Bi1 O5 Si1 Ti1 (P1, #1); r²SCAN+U+rVV10; E_form: -2.64 eV atom⁻¹
CsHgTeO3 (R-3m), (01-12) surface; r2SCAN; surface energy σ: 0.22 J/m²
chalcopyrite silver aluminium telluride; HSE06; theoretical direct band gap: 2.07 eV; theoretical Eg (with SOC): 1.86 eV [lab value: band gap 2.27 eV (300 K, room-temperature measurement quoted from Tell et al.), band gap 2.35 eV]
Mo2 N7 Th3 (Pm, #6); r2SCAN; average volume per atom: 14.5 Å3/atom
H5 Ni1 Ta4 (Pbcm, #57); r2SCAN; bulk modulus: 206 GPa
Cs2Pt (P-3m1), (01-12) surface; r2SCAN (remark: perhaps lowered by a distortion); surface energy σ: 0.10 J/m²
Co1 O7 Se1 W1 (Pmn21, #31); r²SCAN+U+rVV10; average volume per atom: 12.8 Å3/atom
S5 Te2 (C2, #5); r²SCAN+rVV10; net spin moment: 0.00 μ_B/atom
Y2CoSnO6 (P21/m); r²SCAN+U+rVV10; net spin moment: 0.00 μ_B/atom
half-Heusler TiIrSb (F-43m, #216); derived from VASP (r²SCAN) and from the RPA on formation and cohesion (on r²SCAN's orbitals); absolute difference between the RPA and DFT formation energies: 0.09 eV atom⁻¹
Sr2RuO5 (Pnma); r2SCAN; bulk modulus: 100 GPa
potassium hexachloromanganate(IV) (Fm-3m, #225); HSE06; maximum on-site magnetic moment: 3.13 Bohr magnetons; saturation magnetization: 0.00 T; magnetic energy difference ΔE = E_other − EFM (lowest-energy other order): -3.1 meV per magnetic atom
Hf1 Sb1 Se4 (C2/m, #12), nonmagnetic calculation; r²SCAN+rVV10; E_form: -0.86 eV atom⁻¹
Ga2 O5 Pd1 (C2/c, #15); r2SCAN; volumetric mass density: 6.61 g/cc; formation energy with respect to competing phases: 19 meV per atom; E_coh: 4.45 eV atom⁻¹
germanium(IV) sulfide (P6222, #180); r²SCAN+rVV10; bulk modulus: 19 GPa [lab value: GeS2 (amorphous): bulk modulus 13.5 GPa]
TaTcO4 (I41md); HSE06; net spin moment: 0.00 μ_B/atom